DFT results

| formula | space group | system | method | remark | result | experimental value |
|---|---|---|---|---|---|---|
| RuPdNi2Ge4 | Pm | +2.25% biaxial strain in the (100) plane, other dimensions held | GGA-PBE | - | mean distance to the closest neighbouring atom 2.460 Å; minimum first-shell distance around Ru 2.412 Å; maximum first-shell Ru–neighbour separation r_max 2.607 Å | - |
| L10 MnPt | - | at 10 GPa, started as Cmmm | LAK | doubtful | average band velocity magnitude at E_F 9.489 10⁵ m/s | - |
| hexagonal Au2GaGd2Sb | #187 | - | GGA-PBEsol | - | D(E_F) 0.418 states/eV per atom; largest atomic spin magnetic moment 6.969 μ_B | - |
| hexagonal B2NP | #187 | - | rVV10 | - | mean atomic volume 12.7 Å³ per atom | - |
| trigonal ordered Sn0.25Si0.75 | #156 | - | GGA-PBEsol | - | density 3.622 g cm⁻³; mean distance to the closest neighbouring atom 2.417 Å; a-axis lattice constant 4.014 Å; unit-cell edge length c 6.670 Å; average distance from the Sn site to its 4 nearest neighbors 2.542 Å | - |
| rhombohedral ordered SnS0.5Se0.5 | #166 | on the lattice of Ge2SSe | PW91 | - | calculated minimum vertical band gap 0.367 eV | - |
| Ba2HfO4 | I4/mmm | - | optB88-vdW | - | wavenumber of the lowest-lying optical phonon at the Brillouin zone centre (negative if imaginary) 90.21 cm^-1 | - |
| monoclinic AlGaIn2O6 | #8 | on the lattice of Sc2GaAlO6 | GGA-PBE | - | calculated minimum vertical band gap 2.210 eV | - |
| β-BiPd | - | -0.8% biaxial strain in the (100) plane | WC | - | calculated band gap E_g 0.00 eV | unstrained BiPd (orthorhombic, Cmc21): band gap 0 eV (a metal, no gap) |
| HfZrTiN3 | Imm2 | - | GGA-PBE | - | mean atomic volume 11.2 Å³ per atom | - |
| rhombohedral Al2NP | #160 | - | PET-OMat-S (machine-learned potential) | - | mean atomic volume 15.2 Å³ per atom | - |
| monoclinic CoGe2Ru3Si2 | #6 | - | MACE-MPA-0 (machine-learned potential) | without LO-TO splitting | top zone-centre optical mode 339 cm^-1 | - |
| ZrCuPb | P63/mmc | +2.4% biaxial strain in the (0001) plane | GGA-PBE | - | density of states within about 0.2 eV of the Fermi energy 0.431 states/eV per atom; ΔE vs. the undeformed cell 11.22 meV/atom; mean in-plane stress (negative in compression) 3.812 GPa | - |
| wurtzite zinc(II) sulfide | #186 | - | PET-OMAD-S (machine-learned potential) | - | second-order elastic constant C44 29.50 GPa | C44 28.6 GPa |
| monoclinic Al4B4N5P3 | #6 | - | PET-OMat-S (machine-learned potential) | - | wavenumber of the lowest-lying optical phonon at the Brillouin zone centre (negative if imaginary) 89.49 cm^-1 | - |
| rutile SnO2 | P42/mnm | at 4 GPa | GLLB-SC | - | average electron effective mass 0.26 m_0 | SnO2 (P42/mnm) at ambient pressure: electron mass 0.3 m_e (density-of-states) |